DFT results

At the LDA level, cubic diamond (carbon) shows a G_Hill of 545.0 GPa, a Hill-averaged Young's modulus of 1179 GPa, a stiffness matrix element C11 of 1107 GPa, a stiffness matrix element C12 of 150.1 GPa and a stiffness matrix element C44 of 594.4 GPa. Measurements on it find a shear modulus of 534 GPa, a Young's modulus of 1000 GPa (diamond), a C11 of 1100 GPa (diamond), a C12 of 125 GPa (cubic, single crystal) and a C44 of 576 GPa (cubic, single crystal).